Benchmark for Fe2CuAl (F-43m)

Net moment. Calculations give 1.252 μB/atom with r2SCAN. Measurements give 0.825 μB (saturation moment per atom, polycrystal, 5 K, SQUID magnetometry at 5 T).